DFT results

Crystal & Space group & System & Functional & Remark & Result & experiment \\
\hline
tetragonal Cu$_2$ZnGeTe$_4$ & I$\bar{4}$ & - & r2SCAN+SOC & - & cell volume per atom 27.2 A^3/atom & - \\
tetragonal intermetallic Ag$_2$ScSn & P4/mmm & - & HSE06 hybrid DFT & - & computed electronic band gap 0.00 eV & - \\
hexagonal zinc tantalum boride (ZnTa$_3$B$_8$) & P6/mmm & - & r2SCAN meta-GGA & - & formation energy -0.43 eV/atom & - \\
monoclinic SrSn$_2$SbAs & C2/m & - & r2SCAN meta-GGA & - & average distance from Sb to its 6 nearest neighbors 3.120 angstrom; average distance from As to its 6 nearest neighbors 3.027 angstrom & - \\
trigonal calcium nitride (Ca$_3$N$_2$) & P$\bar{3}$m1 & +1.2% biaxial strain in the (10-10) plane & DFT (PBEsol) & - & min. optical phonon freq. at Γ (imag. as negative) 113.4 cm^-1 & - \\
trigonal ordered PbGe$_{0.5}$Sn$_{0.5}$ & P3m1 & - & DFT (PBEsol) & without LO-TO splitting & highest optical phonon frequency at Γ 173 cm^-1 & - \\
monoclinic intermetallic AuAg & C2/m & - & HSEsol & - & cell volume per atom 16.8 A^3/atom & - \\
cubic intermetallic IrAg$_3$ & Pm$\bar{3}$m & - & r2SCAN meta-GGA & - & cell volume per atom 16.3 A^3/atom & - \\
LiCaCl3 & R3c & - & SevenNet-0 (machine-learned potential) & - & formation energy -2.23 eV/atom & - \\
orthorhombic Ca$_4$NPTe & Cmcm & - & r2SCAN meta-GGA & - & effective mass of electrons 0.35 m₀ & - \\
CsRbSiH6 & F-43m & - & HSE06+BSE & - & exciton binding energy (lowest direct state) 0.764 eV; index of refraction at 589 nm (excitons included) 1.874 & - \\
tetragonal lithium bismuth titanium oxide (LiBiTi$_2$O$_6$) & P4mm & - & DFT (PBEsol) & - & cell volume per atom 12.5 A^3/atom & - \\
CdCuGe2P4 & I-4 & - & PET-OMat-S (machine-learned potential) & - & C44 39.96 GPa; polycrystalline Poisson's ratio ν (Hill average) 0.314; longitudinal wave velocity of the polycrystalline aggregate 5.051 km s⁻¹; polycrystalline shear wave velocity 2.632 km s⁻¹; elastic-constant Debye temperature T$_D$ 317.8 K & - \\
tetragonal intermetallic PtAuAgIn & P4$_2$/mmc & - & HSE06 hybrid DFT & doubtful: the k-mesh, or the interpolation on it, may be too coarse & N(E) within ~0.2 eV of E$_F$ 0.362 states/eV per atom & - \\
trigonal Ta$_3$Zr$_2$CN$_4$ & P3m1 & - & SevenNet-l3i5 (machine-learned potential) & - & formation energy -1.06 eV/atom & - \\
BaCu4P2 & R-3m & - & HSE06 hybrid DFT & - & cell volume per atom 16.9 A^3/atom & - \\
hexagonal intermetallic ZrPtGa & P6$_3$/mmc & -0.75% uniaxial strain along [11-20] & HSE06 hybrid DFT & without LO-TO splitting & highest optical phonon frequency at Γ 251 cm^-1 & - \\
tetragonal indium gallium aluminum phosphide (InGa$_2$Al$_3$P$_6$) & P$\bar{4}$m2 & at 1.5 GPa & DFT (PBEsol) & - & computed electronic band gap 1.42 eV & - \\
FePtCoNi5 & P4/mmm & - & PBEsol+DMFT & - & maximum long-time d-shell magnetic moment in the paramagnetic phase 2.562 μ_B; maximum instantaneous local moment of a d shell 2.775 μ_B & - \\
rhombohedral CIN & R3m & at 2 GPa & HSE06+D3 & - & change in cell volume -19.06 % & - \\
tetragonal lithium cadmium aluminum oxide (LiCd$_2$AlO$_4$) & I$\bar{4}$2m & - & RPA@r2SCAN & - & formation energy -2.04 eV/atom & - \\
rhombohedral AgBiSTe & R3m & - & PET-OMAD-S (machine-learned potential) & - & K$_0$ 58 GPa & - \\
tetragonal Cd$_2$HgS$_2$Te & I$\bar{4}$m2 & - & HSE06 hybrid DFT & - & computed electronic band gap 0.97 eV & - \\
cubic intermetallic ScNi$_4$Ag & F$\bar{4}$3m & - & DFT-LDA & - & N(E) within ~0.2 eV of E$_F$ 1.065 states/eV per atom & - \\
rhombohedral copper germanide (Cu$_5$Ge) & R32 & +1.6% biaxial strain in the (0001) plane & SevenNet-0 (machine-learned potential) & - & ΔE vs. the undeformed cell 2.895 meV per atom; average in-plane stress (σ$_{xx}$ + σ$_{yy}$)/2 (tensile > 0) 2.330 GPa & - \\
orthorhombic beryllium zinc sulfide (BeZn$_2$S$_3$) & Imm2 & - & r2SCAN meta-GGA & without LO-TO splitting & highest optical phonon frequency at Γ 535 cm^-1 & - \\
orthorhombic ordered Sn$_{0.5}$Ge$_{0.5}$C & Cmmm & - & r2SCAN meta-GGA & - & average distance from Sn to its 4 nearest neighbors 2.170 angstrom & - \\
ScClI2 & Cm & - & r2SCAN+D3(BJ) & - & computed electronic band gap 2.68 eV & - \\
ReIr5 & Cmmm & -1.5% biaxial strain in the (001) plane & PET-OMAD-S (machine-learned potential) & - & min. optical phonon freq. at Γ (imag. as negative) 108.4 cm^-1 & - \\
NaPd3B & P6/mmm & - & DFT (PBEsol) & - & cell volume per atom 14.5 A^3/atom & - \\
delafossite CuInO$_2$ & - & +0.75% uniaxial strain along [11-20] & HSE06 hybrid DFT & without LO-TO splitting & highest optical phonon frequency at Γ 674 cm^-1 & unstrained CuInO2 (3-layer polytype, R-3m): highest zone-centre phonon = 678 cm⁻¹ (powder, Raman) \\
rhombohedral Rb$_3$SbF$_6$ & R3 & - & r2SCAN+D4 & - & formation energy -2.80 eV/atom & - \\